Simulation summary

Calculations on monoclinic InBiGeO$_5$ (space group C2/c) with HSE06 hybrid DFT yield a theoretical minimum direct energy gap of 4.02 eV, a theoretical electronic band gap E$_g$ with SOC included of 3.59 eV and a theoretical direct gap E$_g$,dir with spin-orbit coupling included of 3.60 eV.
With r²SCAN+rVV10, we obtain for Na2PuBr5 (space group Cmcm) a theoretical minimum direct energy gap of 0.94 eV and a theoretical electronic band gap E$_g$ with SOC included of 0.88 eV.
With GW (G₀W₀@r²SCAN), we obtain for Na2PdF4 (space group P21/c) a theoretical minimum direct energy gap of 5.45 eV, a QP renormalization factor Z$_{VBM}$ of 0.79, a Z factor at the conduction band edge of 0.78, a theoretical electronic band gap E$_g$ with SOC included of 5.35 eV and a theoretical direct gap E$_g$,dir with spin-orbit coupling included of 5.41 eV.
With HSE06 hybrid DFT, we obtain for monoclinic CoKC$_4$O$_4$ (space group C2/c) a theoretical minimum direct energy gap of 5.00 eV and a theoretical electronic band gap E$_g$ with SOC included of 4.99 eV.
With GW (G₀W₀@r²SCAN), we obtain for 2H-tungsten diselenide a theoretical minimum direct energy gap of 1.93 eV, a QP renormalization factor Z$_{VBM}$ of 0.76, a Z factor at the conduction band edge of 0.77, a theoretical electronic band gap E$_g$ with SOC included of 1.39 eV and a theoretical direct gap E$_g$,dir with spin-orbit coupling included of 1.71 eV. Experiment gives it a smallest direct gap of 1.62 eV (300 K, piezoreflectance) and a band gap of 1.2 eV (2H).
With HSE06 hybrid DFT, we obtain for trigonal GaNiAtO$_6$ (space group P$\bar{3}$1c) a theoretical minimum direct energy gap of 2.12 eV and a theoretical electronic band gap E$_g$ with SOC included of 1.84 eV.
With HSE06 hybrid DFT, we obtain for cadmium(II) sulfate (CdSO4) (space group Cmcm) a theoretical minimum direct energy gap of 5.42 eV and a theoretical electronic band gap E$_g$ with SOC included of 5.03 eV.
Calculations on Cs2KMn3Cl9 (space group R3m) with r²SCAN+U+rVV10 yield a theoretical minimum direct energy gap of 4.42 eV.
With HSE06 hybrid DFT, we obtain for Zn4P6ON12 (space group I-43m) a theoretical minimum direct energy gap of 4.70 eV and a theoretical electronic band gap E$_g$ with SOC included of 4.64 eV.
With HSE06 hybrid DFT, we obtain for beta-NaVO3 (space group Pnma) a theoretical minimum direct energy gap of 4.71 eV and a theoretical electronic band gap E$_g$ with SOC included of 4.65 eV. Experimentally, NaVO3 (C2/c) has a band gap of 3.1 eV (powder, 295 K, diffuse reflectance).
Calculations on orthorhombic SrBaOSe (space group Pca2$_1$) with HSE06 hybrid DFT yield a theoretical minimum direct energy gap of 3.17 eV and a theoretical electronic band gap E$_g$ with SOC included of 3.07 eV.
With HSE06 hybrid DFT, we obtain for monoclinic WIn$_2$O$_6$ (space group P2/c) a theoretical minimum direct energy gap of 4.09 eV, a theoretical electronic band gap E$_g$ with SOC included of 3.87 eV and a theoretical direct gap E$_g$,dir with spin-orbit coupling included of 4.07 eV.